Calculated properties

CaPd₄Si₃ [P4/mmm] / DFT (r2SCAN) / rigidity modulus: 41 GPa / Young's modulus: 111 GPa
MnSn₂ [I4/mcm] / PBEsol, at 300 K with vibrations / vibrationally corrected PBEsol equilibrium volume at 300 K: 19.37 Å³ per atom [experiment: volume = 19.94 Å³/atom (157 K, diffraction)]
Gd2S3-type Sc₂O₃ / hybrid DFT (HSE06) / calculated minimum direct energy gap: 3.97 eV [experiment: Sc2O3 (Ia-3): band gap = 6.3 eV]
Ga₂SbSe₄ [P4/nnc], temperature: 900, bands: hse06, carriers: holes, doping: 19 / r²SCAN's bands fitted to HSE06's (with spin-orbit coupling) / SOC-included HSE06 gap of the input bands: 2.30 eV
In₂O₃ [Pnma] / r²SCAN+rVV10 / magnetization M: 0.00 μB per atom
Sn2Se3 [Pnma] / AMSET without the carriers' screening of phonons (r²SCAN's bands fitted to HSE06's, with spin-orbit coupling) / Fröhlich scattering fraction for electrons in the impurity-free crystal at 600 K: 92 % / n-type power factor anisotropy at 600 K (AMSET, best-axis peak over worst-axis value at the same doping): 2.5 / maximum n-type power factor along the best axis at 600 K (AMSET): 32.7 μW/(cm K²) / electrical conductivity σ calculated with AMSET for 10¹⁹ cm⁻³ electron doping at 600 K: 37 S/cm / AMSET-calculated mobility at 600 K for an electron concentration of 10¹⁹ cm⁻³: 23 cm2/V·s
Ti₂CH [R3̄m] / DFT (r2SCAN) / crystallographic density Dx: 4.55 g/cc / energy relative to the most stable decomposition products: 39 meV per atom / cohesive energy: 5.60 eV per atom / total density of states (TDOS) at EF: 0.56 per eV per atom
Rh₂TiSi [I4/mmm] / DFT (r2SCAN) / calculated band gap: 0.00 eV
Rb₂MgTe₂ [Ibam] / strained cells' stresses (r²SCAN+rVV10) / longitudinal modulus used as AMSET input: 28 GPa
(001) Sc₃As₂ surface [Pnma] / DFT (r2SCAN) / surface formation energy: 1.11 J m⁻²
Ba₂OTe [P4/nmm] / hybrid DFT (HSE06) / calculated band gap: 2.61 eV [experiment: optical gap = 3.0 eV (approximate value)]
Rb₄Au₇Sn₂ [R3̄m] / r²SCAN, from the optical spectrum / ωp,intra: 2.43 eV
La3Mg7Tl4 [Immm] / DFT (r2SCAN) / ρ(300 K) for 8 nm × 8 nm wire from r2SCAN: 62.2 μΩ-cm
Nd₂Si₂O₇ [C2/m], temperature: 300 / Boltzmann equation in PET-OMat, on a structure that the potential relaxed and DFT didn't / Tr(κL)/3 at 300 K (BTE, ML interatomic potential): 4.86 W/m-K / lattice thermal conductivity along the most conductive direction at 300 K from the Boltzmann transport equation with a machine-learned potential: 6.94 W/m-K / LTC in the most thermally resistive direction at 300 K from the phonon Boltzmann equation with MLIP force constants: 3.45 W/m-K / ratio of largest to smallest principal lattice thermal conductivity at 300 K from the phonon Boltzmann equation with a machine-learnt potential: 2.01 / κL,avg (300 K, isotopically pure, BTE, MLIP): 4.90 W/m-K / MLIP-predicted mean relative line width of the phonon modes at 300 K from the Peierls-Boltzmann equation: 2.46 % [experiment: Nd2Si2O7 (P41): thermal conductivity = 1.2 W/(m K) (polycrystal, 295 K, steady-state thermoreflectance)]
Ti₈O₂N₃ [R3̄m] / DFT (r2SCAN) / mean atomic volume: 11.4 Å³ per atom
SrNi₄O₈ [R3̄m], start: r²SCAN+U / DFT (r²SCAN+U) / band gap of the r2SCAN+U starting point for G0W0: 0.57 eV
α-AgSbS₂ [C2/c] / TASK / calculated TASK lowest direct band gap minus fundamental band gap: 0.16 eV
Zr₂BS MAX phase / linear response in r²SCAN / electron-phonon coupling parameter λel-ph: 0.38
Cu₂GaBS₄ [I4̄], temperature: 300, mass of: B, mass: 69.7 / Boltzmann equation in the hybrid HSE06, with B's mass set to 69.7 / HSE06 Boltzmann-transport mean phonon thermal conductivity at 300 K with mass substitution on one element: 6.15 W/m-K / phonon thermal conductivity κph in the best heat-conducting direction at 300 K from HSE06 Boltzmann transport, with the mass of one atomic species altered: 6.57 W/m-K / smallest principal value of the HSE06 BTE lattice thermal conductivity tensor at 300 K with the mass of one element artificially altered: 5.94 W/m-K / ratio of maximum to minimum directional lattice thermal conductivity at 300 K from the Boltzmann transport equation with HSE06 and a modified atomic mass for one element: 1.11 / average κL without isotope scattering at 300 K (HSE06 BTE, one element's mass modified): 6.20 W/m-K / mean frequency-normalised phonon broadening at 300 K from HSE06 Boltzmann transport with one element's atomic mass artificially changed: 2.72 %
orthorhombic BaCeO₃ [Pnma] / DFT (r2SCAN) / max. principal κL (300 K, BTE, r2SCAN): 1.96 W/m-K
L21 Co₂ZrAl / DFT (r2SCAN) / magnetization M: 0.00 μB per atom [experiment: saturation moment per atom = 0.152 μB (L2_1)]
YCu₂ScTe₄ [P2/m] / Boltzmann equation in r²SCAN / relative coherence contribution to the lattice thermal conductivity at 300 K (BTE, r2SCAN): 10.34 % / ratio of κL in the most conductive direction to that in the least conductive at 300 K (Boltzmann transport, r²SCAN): 1.75 / smallest eigenvalue of the κL tensor at 300 K (r2SCAN-BTE): 1.33 W/m-K / mean phonon Γ/ω at 300 K (r2SCAN BTE): 4.35 % / orientationally averaged κ_lat at 300 K from r2SCAN: 1.76 W/m-K
K2S3 [Cmc21] / Boltzmann equation in r²SCAN / relative coherence contribution to the lattice thermal conductivity at 300 K (BTE, r2SCAN): 19.12 % / ratio of κL in the most conductive direction to that in the least conductive at 300 K (Boltzmann transport, r²SCAN): 1.24 / lattice thermal conductivity along the least conductive direction at 300 K (r2SCAN): 0.80 W/m-K / mean phonon Γ/ω at 300 K (r2SCAN BTE): 4.58 % / average lattice thermal conductivity at 300 K from the Boltzmann transport equation with r2SCAN: 0.92 W/m-K
ZrSnSe₄ [Imm2] / r²SCAN+rVV10 / rigidity modulus: 15 GPa / Young's modulus: 38 GPa
FeCoSi [Pnma] / DFT (r2SCAN) / ΔHf: -0.26 eV per atom
(211) Ta₅Ge₃ surface [I4/mcm] / DFT (r2SCAN) / surface formation energy: 2.09 J m⁻²
Ag₂CdSiSeS₃ [Pmn2₁] / HSE06+D3 / calculated minimum direct energy gap: 1.99 eV / crystallographic density Dx: 4.99 g/cc / energy relative to the most stable decomposition products: 17 meV per atom
Na2Ca2(CO3)3 [Amm2] / hybrid DFT (HSE06) / calculated minimum direct energy gap: 6.74 eV [experiment: optical gap = 6.05 eV (powder, UV cutoff edge in diffuse reflectance)]
Ti5Si3B [P63/mcm] / DFT (r2SCAN) / bulk modulus B0: 160 GPa
Na2MgGeO4 [Pc] / r²SCAN's bands fitted to HSE06's (with spin-orbit coupling) / SOC-included HSE06 gap of the input bands: 5.16 eV
Cu₂ZnSiSe₂S₂ [P1], temperature: 300, bands: hse06, carriers: holes, doping: 19 / perturbation theory (r²SCAN) / high-frequency dielectric constant ε∞ used in the AMSET calculation: 7.5
Lu₃Al₅O₁₂ garnet, gap: G0W0, wavelength: 193, thickness: 500 / r²SCAN with independent particles and G0W0's gap, at 193 nm / refractive index at 193 nm (for photon energies below the direct gap): 1.92 / Δn at 193 nm (for hν < direct Eg): 0.000